DFT results

Ni2AlAs in Pmc21, +3% biaxial strain in the (100) plane by PBEsol -> cell length a 3.436 Å, b-axis lattice constant 5.735 Å, lattice parameter c 5.409 Å, D_calc 6.832 g/cm³, mean nearest-neighbour (NN) spacing 2.352 Å, minimum first-shell coordination distance d_min of Al 2.387 Å
Ti2HfCN2 in Imm2, +0.5% uniaxial strain along [100] by PET-OMAD-S (machine-learned potential) -> volume 10.3 A^3/atom
SnReS2Se2 in P3m1, -2% biaxial strain in the (0001) plane by PBE+D3(BJ) -> volume 20.3 A^3/atom
Sn3ZnO4 in Pmm2 by PBE+D3(BJ) -> incompressibility 31 GPa
GeSiO4 in I-4 by revPBE -> ΔEf -2.10 eV/atom
hexagonal ordered BaCuP0.5Sb0.5 in P-6m2, no. 187 by PBEsol -> volume 25.6 A^3/atom
hexagonal Zr3Si3N8 in P-6, no. 174 by PBE -> cell length a 8.399 Å, lattice parameter c 3.173 Å, D_calc 4.026 g/cm³, mean nearest-neighbour (NN) spacing 1.845 Å, minimum first-shell coordination distance d_min of Zr 2.010 Å, distance from Zr to its farthest first-shell neighbor 2.121 Å
monoclinic ordered In0.5Ga1.5O3 in Pc, no. 7 by PBE0@PBE -> computed lowest direct band-gap energy E_dir 4.367 eV [measured: In0.5Ga1.5O3 (alloy, monoclinic beta-Ga2O3 type (dominant), C2/m): band gap 4.55 eV (film)]
trigonal ordered Mg0.25Cd0.75Se0.5Te0.5 in P3m1, no. 156 by PET-OMat-S (machine-learned potential) -> GH 13.69 GPa, Young's modulus E in the Hill approximation 36.75 GPa, C11 58.48 GPa, C12 31.64 GPa, C13 26.54 GPa, C33 63.36 GPa
tetragonal SiO2 in I4_1/amd, no. 141, (100)-plane biaxial strain: +1.5% by PBEsol -> energy difference ΔE with respect to the unstrained lattice 5.458 meV per atom, direction-averaged in-plane stress σip (positive for tension) 6.992 GPa
cubic ordered Cd0.25Zn0.75Te in P-43m, no. 215 by HSE06@PBE -> computed band gap 1.90 eV
rhombohedral HfWCSi in R3m, no. 160, -3% (0001) biaxial strain, out-of-plane dimension fixed by PBEsol -> electronic DOS in a window of about ±0.2 eV centered on the Fermi energy 0.502 states/eV per atom, average vF 4.104 10⁵ m/s, energy difference ΔE with respect to the unstrained lattice 36.77 meV per atom, direction-averaged in-plane stress σip (positive for tension) -14.75 GPa
2H-SnS2 in P-3m1, no. 164, (0001)-plane biaxial strain: +1.6% by PBEsol+D3 -> me* 0.35 m0
trigonal ordered In0.25Ga0.75S in P3m1, no. 156 by PET-MAD-S 1.6+D3(BJ) (machine-learned potential) -> lowest optical-branch frequency at the BZ center (negative for an imaginary mode) 23.43 1/cm
B2 PtAl in Pm-3m by PBE -> electronic DOS in a window of about ±0.2 eV centered on the Fermi energy 0.341 states/eV per atom
orthorhombic TiSi2O6 in C222, no. 21, C222-type order, 67% pairs of dissimilar atoms by SCAN -> computed band gap 4.57 eV